DFT results

Crystal & Symmetry & Case & lab value & Method & Remark & Result \\
\hline
KAu4Sn2 & I-4c2 & - & a = 8.847, c = 8.178 Å (diffraction) & r2SCAN & - & unit-cell parameter a 8.966 angstrom; unit-cell parameter c 8.229 angstrom \\
a free-standing (001) film of 6 cation layers cut from polar orthorhombic (Pca21) HfO2 & - & polar axis c, with 4 H2O taken up on each face per 26 Å² cell, faces named by its polarization as cut & - & HSE06 on r2SCAN+rVV10 geometries & not checked against measurements; the film left that phase as it relaxed, and what it became depends on the search & slab energy in excess of the bulk crystal and free H$_{2}$O at 0 K, divided by the total area of both surfaces -0.809 J m-2; E$_{form}$ from bulk monoclinic P21/c and free molecular H$_{2}$O at 0 K -148.0 meV per cation \\
(CH$_{3}$)$_{3}$CNH$_{2}$* → CH$_{3}$C(CH$_{2}$)(CH$_{3}$)NH$_{2}$* + H* on Cu(111) & - & - & - & rev-vdW-DF2 & this method missed its lab check & E$_{a}$ from the adsorbed reactant 1.48 eV; apparent activation barrier, referenced to the gas-phase reactant 0.58 eV \\
zinc–hafnium neutral-atom pair in isolation & - & lowest-energy electronic state found & - & scalar-relativistic r2SCAN & - & HOMO level at 1.4 Å separation -4.27 eV; HOMO level at 1.5 Å separation -4.21 eV; HOMO level at 1.6 Å separation -3.98 eV; HOMO level at 1.8 Å separation -3.66 eV; HOMO level at 2 Å separation -3.49 eV; HOMO level at 2.2 Å separation -4.36 eV \\
[Zr(C$_{5}$H$_{7}$O$_{2}$)(OH)$_{3}$(H$_{2}$O)]⁰(aq) & - & distorted octahedral, singlet, ligand bound by 2 carbonyl O; ligand, in any protonation state: acetylacetonate & - & ωB97M-V/SMD//B3LYP-D4 with no outer waters & - & ε$_{HOMO}$ -9.061 eV; LUMO level (possibly a diffuse orbital) 0.421 eV; continuum-model energy of solvation -130.0 kJ mol⁻¹; dipole moment μ 12.25 D \\
HfCp(NMe2)3 adsorbed on bare Mo(110) & - & not dissociated, surface concentration 0.89E14 cm-2 & - & rev-vdW-DF2 & the same calculation in r2SCAN+rVV10 missed its lab check & binding energy to the surface (negative if bound) -2.90 eV \\
Ge & Fd$\bar{3}$m & Au interstitial at the (111) intrinsic stacking fault, charge state +1, relative to its most stable bulk site & - & r2SCAN (VASP) & not checked against measurements; the reference site may not be converged & relative energy of the site adjacent to 6 germanium atoms at a distance of 11.5 Å from the middle of the fault 0.005 eV; relative energy of the site adjacent to 6 germanium atoms at a distance of 13.1 Å from the middle of the fault 0.030 eV \\
bare W(110) & - & Mo atom (bonded to 6 C) of intact adsorbed Mo(CO)6, coverage 0.88 per nm² & - & r2SCAN ΔSCF on r2SCAN+rVV10 geometries & not checked against measurements; at best metastable, as a reacted form is lower; less sure for a transition metal in a compound & Mo 3d5/2 binding energy plus the adsorbate-free surface's work function minus the 3d5/2 binding energy of Mo bonded to 6 C in gaseous molybdenum hexacarbonyl -2.05 eV; initial-state part of the Mo 3d5/2 shift (relative to Mo bonded to 6 C in gaseous hexacarbonylmolybdenum, after adding the adsorbate-free surface's work function) 0.53 eV; final-state (screening) part of the Mo 3d5/2 shift (relative to Mo bonded to 6 C in gaseous hexacarbonylmolybdenum, after adding the adsorbate-free surface's work function) -2.58 eV \\
As$_{2}$Se$_{3}$ & C2/m & Ru substitutional on As, Wyckoff letter i, multiplicity 4, bonded to 6 Se, mean bond length 2.68 Å & - & r2SCAN+rVV10 & - & Bader charge of the Ru atom in charge state +1 0.61 e; Bader charge of the Ru atom in charge state 0 0.55 e; Bader charge of the Ru atom in charge state -1 0.44 e; Bader charge of the Ru atom in charge state -3 0.42 e \\
Si & Fd$\bar{3}$m & pure shear stress on the (111) plane in the [11$\bar{2}$] direction & - & RPBE & - & shear stress based on instantaneous area at a shear strain γ of 21% 7.29 GPa; shear stress based on instantaneous area at a shear strain γ of 24.5% 7.57 GPa; shear stress based on instantaneous area at a shear strain γ of 28% 7.80 GPa; shear stress based on instantaneous area at a shear strain γ of 31.5% 7.76 GPa; shear stress based on instantaneous area at a shear strain γ of 35% 7.59 GPa \\
As on Ga's site with added H near the interface of Al2O3 on As-terminated In0.5Ga0.5As(001) & - & distance from interface 1 8.3 Å, within In$_{0.5}$Ga$_{0.5}$As, upper (001) face ending in As and adjoining Al$_{2}$O$_{3}$ & - & r2SCAN & one site in one model; the passivant doesn't stay bonded at the defect; not checked against measurements & dissociation energy for release of a free H atom, defect charge q = +1 in both initial and final states 2.13 eV; binding energy relative to an isolated H atom (positive if bound) with the Fermi level at the valence band maximum of In$_{0.5}$Ga$_{0.5}$As 2.13 eV; E$_{b}$ vs. free H atom (E$_{F}$ = E$_{v}$ + E$_{g}$/2 in In$_{0.5}$Ga$_{0.5}$As, > 0 if bound) 2.13 eV; binding energy relative to an isolated H atom with the Fermi level at the conduction band minimum of In$_{0.5}$Ga$_{0.5}$As (positive = bound) 2.13 eV \\
F-43m GaAs containing 3.4×10²⁰ cm⁻³ of Mg_Ga defects (1.56% of Ga sites) & - & neutral dopants arranged periodically, fixed undoped r2SCAN cell, without spin-orbit interaction & - & TASK on r2SCAN geometries & not checked against measurements & band velocity renormalization v/v$_{undoped}$ at the Fermi surface (corrected for Brillouin-zone folding) 0.96; Bloch character of the unfolded band at the Fermi energy 96 %; Mg contribution to the band at the Fermi level 0.3 %; percentage contribution of the replaced atom to the undoped band at the Fermi level 0.4 % \\
a-In-Ga-O (cation ratio In:Ga = 1:1) & - & O atom (bonded to 1 In and 2 Ga; 2.62 Å from the defect) at an O vacancy (charge 0; the missing O was bonded to 3 Ga; nearest metals Ga at 1.5 Å, Ga at 1.7 Å, Ga at 2.5 Å, In at 3.0 Å and Ga at 3.3 Å) & - & r2SCAN & such values missed their lab check; a learned potential made the glass & ¹⁷O quadrupole coupling C_Q (eQV_zz/h) 4.48 MHz; asymmetry η$_{Q}$ of the quadrupole coupling tensor 0.31 \\
1st intermediate of Si-Ge cleavage by aq. H$_{2}$F$_{3}$⁻ (SiH$_{2}$(GeH$_{3}$)-GeH$_{3}$, cluster model for SiGe) & - & 3 further explicit waters, etchant at 1 mol/L, associative path; at this point: adduct & - & B3LYP-D4/C-PCM & - & Si–Ge distance to the leaving group 2.396 angstrom; d(Si–F) of the new bond 1.864 angstrom; angle between the newly bound group and the leaving group at the reaction center 91 degrees \\
gas-phase DI channel e⁻ + CH$_{3}$CF$_{2}$ → 2e⁻ + CH$_{3}$CF⁺ + F & - & parent molecule: 1,1-difluoroethyl radical & - & ωB97M-V//ωB97X-D3(BJ) & not checked against measurements & thermochemical threshold at 0 K 13.54 eV \\
scission of surface-bound COH into surface-bound OH and a carbon adatom on Ru(10$\bar{1}$5) & - & - & - & harmonic transition-state theory on optB88-vdW//rev-vdW-DF2 & the same calculation in rev-vdW-DF2 missed its lab check on barriers & log10 k$_{fwd}$ (s⁻¹) at 200 °C 9.0; log10 k$_{fwd}$ (s⁻¹) at 300 °C 9.6; log10 k$_{fwd}$ (s⁻¹) at 400 °C 10.0; common logarithm of the rate constant of the back reaction in s⁻¹ per site, at 300 °C and unit coverages 1.3 \\
theta-Al$_{2}$O$_{3}$ & - & F substitutional on O, charge 0, spin 1/2, on the O site with 3 Al at a mean 1.79 Å, about Cs symmetry, nucleus: O with 4 Al at 1.80 to 1.99 Å, 1.8 Å from the atom with the most spin, mean of 2 alike & - & r2SCAN on HSE06 geometries & this charge is never the stable one & ¹⁷O C$_{Q}$ -0.71 MHz; spin density integrated over the atom's Voronoi cell 0.050 electrons \\
the reaction RhF6* + B* → RhF5* + BF* on Rh(111) & - & - & - & rev-vdW-DF2 & this method missed its lab check & reaction barrier referenced to the separately adsorbed reactants 0.50 eV \\
4H-SiC(0001) surface with one OH group bonded to each topmost Si & - & tetrakis(dimethylamido)hafnium adsorbed, A = 0.98 nm², P = 10 Pa & - & transition-state theory on rev-vdW-DF2//r2SCAN+rVV10 & not checked against measurements; on the hexagonally stacked one of this polytype's two terraces & log10 of the equilibrium fractional coverage of the molecular (non-dissociated) precursor state at 250 °C, ignoring its reactions -12.2 \\
clean Si(001) 2×1 & - & reaction Te (adatom) + Si (top layer) → Te (top layer) + Si (adatom) (incorporation of an adatom), surface cell area 2.36 nm² & - & r2SCAN+rVV10 & not checked against measurements & reaction energy for incorporation (negative = exothermic) 0.42 eV \\
low-cristobalite SiO$_{2}$(101) with surface Si–CH$_{3}$ species at an areal density of 4.9 nm⁻² & - & F atom (in FXe; bonded to Xe) of reacted XeF2 (split into CH3FXe (with CH3 from the slab, with no bond to the surface) and F (on Si)), adsorbate coverage of 0.61 per nm² & - & PBEsol ΔSCF on r2SCAN+rVV10 geometries & its lab check passed, but had no case like this; other products may be lower & F 1s BE (vs. E$_{vac}$ of the adsorbate-free surface, one-point calibration to experiment) 687.34 eV \\
rock salt TaN & - & geometry optimized at the r²SCAN level & - & r2SCAN + spin-orbit coupling & the lattice has imaginary phonons at 295 K in one or more functionals & ρλ at constant λ 4.92 ×10⁻¹⁶ Ω m² \\
NiSi & Pnma & isostructural with MnP, axes chosen so that b < a < c, pulled parallel to [011], only the axial stress nonzero & - & r2SCAN & - & d(Ni–Ni) (most elongated Ni–Ni bond, tensile strain ε = 0%) 2.686 angstrom; d(Ni–Ni) (most elongated Ni–Ni bond, tensile strain ε = 1%) 2.722 angstrom; d(Ni–Ni) (most elongated Ni–Ni bond, tensile strain ε = 2.5%) 2.777 angstrom; d(Ni–Ni) (most elongated Ni–Ni bond, tensile strain ε = 5%) 2.890 angstrom; d(Ni–Ni) (most elongated Ni–Ni bond, tensile strain ε = 6.2%) 2.956 angstrom; d(Ni–Ni) (most elongated Ni–Ni bond, tensile strain ε = 7.5%) 3.035 angstrom \\
defect complex of an oxygen vacancy and an added sulfur atom near the a-SiO$_{2}$/a-InGaZnO$_{4}$ heterointerface (model 2) & - & d$_{int}$ = 6.6 Å (in a-InGaZnO$_{4}$, from interface #1) & - & r2SCAN & one site in one model; not checked against measurements & dissociation energy for release of a free S atom, defect charge q = +1 in both initial and final states 4.20 eV; dissociation energy for release of a free S atom, defect charge q = 0 in both initial and final states 5.34 eV; S binding energy with E$_{F}$ at the conduction band edge of a-InGaZnO$_{4}$ (free-atom reference, positive = bound) 5.34 eV \\